[PBEsol] B2 AlIr, under biaxial strain of -0.5% in the (001) plane: frequency of the lowest Γ-point optical mode (negative values denote imaginary frequencies) = 294.7 cm-1, phonon resistivity ρph perpendicular to c at T = 300 K = 3.538 μΩ cm, c-axis ρe-ph at 300 K = 3.590 μΩ cm, λ = 0.110, electron MFP at 300 K = 108.9 nm
[PET-OMAD-S (machine-learned potential)] NbO [Pm-3m]: Hill-averaged shear modulus GH = 117.3 GPa, E_Hill = 302.0 GPa, C11 = 474.5 GPa, C12 = 117.4 GPa, C44 = 88.01 GPa, isotropic Poisson ratio (VRH) = 0.287
[r2SCAN] hexagonal La2O3 [P-3m1]: mean atomic volume = 16.4 Å3/atom [experiment: La2O3 (Ia-3): volume = 18.62 Å³/atom (diffraction)]
[PBE] Rb [Im-3m], +1.6% biaxial strain in the (111) plane: density of states within about 0.2 eV of the Fermi energy = 0.892 states/eV per atom, average vF = 7.344 10⁵ m/s, direction-averaged ωp = 3.774 eV, bare in-plane plasma frequency ωp,ab = 3.774 eV, ωp ∥ c = 3.774 eV, direction-averaged ρλ = 25.21 10⁻¹⁶ Ω m² [experiment: unstrained Rb (Im-3m): plasma energy = 3.65 eV (from optical plasma edge, core polarisation neglected)]
[PBEsol] InSc3 [Pm-3m]: bulk modulus B0 = 66 GPa
[r2SCAN] Al2CuNi [P4/mmm]: C13 = 131.8 GPa, C33 = 196.2 GPa, C44 = 125.4 GPa, isotropic Poisson ratio (VRH) = 0.289, longitudinal sound velocity vl (polycrystalline) = 6.576 km/s, aggregate shear-wave velocity VS = 3.581 km/s
[GW (G0W0 from PBE)] rock-salt BaTe, under uniaxial strain of +1.5% in the [001] direction, other dimensions fixed: calculated electronic band gap = 2.51 eV
[r2SCAN] Rh2SrP2 [I4/mmm] (remark: doubtful: it includes the strain energy of another functional's geometry): formation energy per atom = -1.04 eV atom⁻¹
[HSE06] TiSi2C3 [I-4m2], under biaxial strain of -1% in the (001) plane: calculated minimum direct band gap = 1.688 eV
[LAK] rock-salt ScSb [Fm-3m]: density of states within about 0.4 eV of the Fermi energy = 0.151 states/eV per atom
[GLLB-SC] zinc-blende CdTe [F-43m], under biaxial strain of +0.5% in the (001) plane: mh* (harmonic average over directions) = 0.197 m0 [experiment: unstrained CdTe (F-43m): hole mass = 0.72 m_e]
[PBEsol] WMoC2 [P-6m2]: phonon resistivity ρph perpendicular to c at T = 300 K = 8.591 μΩ cm, c-axis ρe-ph at 300 K = 9.888 μΩ cm, λ = 0.162, electron MFP at 300 K = 23.87 nm
[HSE06@PBE] Sr4Se3O [Pm-3m]: calculated electronic band gap = 3.31 eV
[PBEsol] alpha-AlF3, at 5 GPa (remark: without LO-TO splitting): top zone-centre optical mode = 690 cm-1
[GW (G0W0 from PBE)] B1 LiCl, under biaxial strain of +3% in the (110) plane: calculated electronic band gap = 8.58 eV [experiment: unstrained LiCl (NaCl structure, Fm-3m): band gap = 9.4 eV]
[PBEsol+D3(BJ)] hcp Cd, at 2 GPa: mean atomic volume = 19.2 Å3/atom [experiment: Cd (P63/mmc) at ambient pressure: volume = 21.59 Å³/atom (diffraction)]
[WC] rock-salt ScN, under biaxial strain of +0.75% in the (001) plane: frequency of the lowest Γ-point optical mode (negative values denote imaginary frequencies) = 295.9 cm-1
[PBEsol] α-Al, at 15 GPa: mean atomic volume = 14.1 Å3/atom [experiment: Al (Fm-3m) at ambient pressure: volume = 16.41 Å³/atom (diffraction)]
[PBE] SrSi [Cmcm]: density of states within about 0.2 eV of the Fermi energy = 0.375 states/eV per atom
[PBEsol] B4 MgSe, at 3 GPa: relative change in volume ΔV/V0 = -5.431 %
[PET-OMAD-S (machine-learned potential)] ε-ZrH2 [I4/mmm], at 5 GPa: C44 = 33.09 GPa, isotropic Poisson ratio (VRH) = 0.409, longitudinal sound velocity vl (polycrystalline) = 5.766 km/s, aggregate shear-wave velocity VS = 2.264 km/s, Debye characteristic temperature from elastic data = 372.5 K
[RPBE] Mo3NbN4 [P-6m2]: density of states within about 0.2 eV of the Fermi energy = 0.349 states/eV per atom
[PBEsol] RuTi [Pm-3m], lattice parameters set to HfRu values: bulk resistivity at room temperature = 10.1 μΩ cm
[PBEsol] SnSi3 [P-4m2], under uniaxial strain of -2.4% in the [100] direction, other dimensions fixed: strain energy = 6.481 meV/atom, uniaxial stress (+ tensile, − compressive) = -3.715 GPa
[WC] AuNi2Si [Fm-3m]: density of states within about 0.2 eV of the Fermi energy = 0.526 states/eV per atom, average vF = 6.356 10⁵ m/s
[PBEsol] LaRbS2 [R-3m], lattice parameters set to KLaS2 values (remark: doubtful): mh* (harmonic average over directions) = 0.718 m0
[PBE] Hg2S [Pn-3m]: calculated electronic band gap = 0.00 eV
[HSE03] CaZnSe2 [P3m1]: calculated minimum direct band gap = 2.264 eV
[PBE] CO2 [I-42d] (remark: doubtful: it includes the strain energy of another functional's geometry): formation energy per atom = -0.87 eV atom⁻¹
[PBEsol] calcite-type GaBO3 [R-3c]: bulk modulus B0 = 202 GPa
[PW91] MgZnSSe [Pmm2], +0.8% biaxial strain in the (010) plane: mean atomic volume = 24.1 Å3/atom
[PBEsol] GaCaSiH [P3m1], under biaxial strain of +3% in the (0001) plane (remark: without LO-TO splitting): top zone-centre optical mode = 1153 cm-1